[HSE06] Pb3O4 in P42/mbc, Pd substituting for Pb (6-fold site), 1 in 12: theoretical largest E_g near the Fermi energy = 2.214 eV, theoretical HOMO-LUMO energy gap ΔE_HL = 2.214 eV; vs observed: undoped Pb3O4 (red lead, P42/mbc): band gap 2.14 eV
[r²SCAN+rVV10] SrMg11Ni in #12, neutral nickel vacancy, 52-atom simulation cell: density of states within about 0.4 eV of the Fermi energy = 0.509 states/eV per atom
[HLE17] Si5Ge4Sn in #8, neutral native germanium interstitial, 30-atom simulation cell: theoretical largest E_g near the Fermi energy = 0.631 eV, theoretical HOMO-LUMO energy gap ΔE_HL = 0.000 eV
[PET-MAD-S 1.6 (machine-learned potential)] SrIr2Zn in #166, neutral native strontium interstitial, relative to the pure elements, supercell of 32 atoms: E_form = 0.16 eV
[r2SCAN] Ti3NbRu4 in #123: formation energy from the elements = -0.70 eV/atom
[LDA] Cs3Na3As2 in R-3m, Sb substituting for As, 1 in 8: theoretical largest E_g near the Fermi energy = 0.240 eV, theoretical HOMO-LUMO energy gap ΔE_HL = 0.240 eV
[LDA] HfVS2Se2, neutral S vacancy (next to 1 Hf and 2 V) in a sheet, 36-atom cell, from the pure elements (remark: doubtful: it includes the strain energy of another functional's geometry): E_form = 1.81 eV
[PBEsol] NbWMo2C2 in #4: elastic-constant Debye temperature T_D = 553.2 K
[HSE06] In3AlP2As2 in #38, tin-on-indium substitution (site 2 of 2), 1 out of 12 (remark: doubtful: it includes the strain energy of another functional's geometry): ΔE_sub = 1.48 eV
[r²SCAN+D4] La4As3Se in #13, neutral arsenic-on-selenium antisite, 32-atom simulation cell: density of states within about 0.4 eV of the Fermi energy = 0.242 states/eV per atom
[r2SCAN] Pt2NiAl3 in P-4m2, Ga substituting for Al (site 1 of 3), 1 in 12: a-axis lattice constant = 4.062 Å, unit-cell edge length c = 5.991 Å, average bond length at the dopant site (4 nearest neighbors) = 2.530 Å, relative change in volume per atom = 0.066 %
[MACE-MPA-0 (machine-learned potential)] body-centered cubic Na, neutral interstitial carbon, relative to the pure elements, supercell of 32 atoms: E_form = 3.52 eV
[PBEsol] MgAc2O4 in #139, (100) face, 3.9 Å slab: E_vac − E_CBM = 1.54 eV
[HLE17] Ir3InAl2 in P4/mmm (remark: doubtful): density of states within about 0.4 eV of the Fermi energy = 0.254 states/eV per atom
[PET-OMat-S (machine-learned potential)] V3AgS6 in #148: lowest ω_opt(Γ) (< 0 if imaginary) = 45.30 cm-1
[r²SCAN+D3(BJ)] Be2H3BO5 in P1, sheet, 1 layer: theoretical electronic band gap = 4.04 eV
[r²SCAN+rVV10] PtPdF5 in #15, silver-on-platinum substitution, 1 out of 4: density of states within about 0.4 eV of the Fermi energy = 0.304 states/eV per atom
[PBEsol] HfNbAg in P4/nmm: lowest ω_opt(Γ) (< 0 if imaginary) = 69.24 cm-1
[r2SCAN] Pb2HfNbO6 in #107, neutral niobium-on-lead antisite, 30-atom simulation cell: mean radial displacement of the defect's first coordination shell (positive outward) = 0.023 Å, maximum change in position of a host atom = 0.122 Å
[LDA] Te2Se, neutral selenium-on-tellurium antisite (3-fold site) in a sheet, 48-atom supercell, Se-rich conditions (remark: doubtful: it includes the strain energy of another functional's geometry): E_form = 0.09 eV
[LDA] A15 Mo3Pt: mean atomic volume = 14.9 Å³/atom; vs observed: volume 15.50 Å³/atom (diffraction)
[PBEsol] Ru2Rh2Co3 in #160, (11-20) face, 3.9 Å slab: magnetic moment = 0.85 μB/atom
[HSE12s] YScO2 in #166, (10-10) face, 10.2 Å slab: WF = 2.75 eV
[r²SCAN+rVV10+SOC] CaY3Zr2N6 in #12, (100) face, 14.2 Å slab: WF = 2.60 eV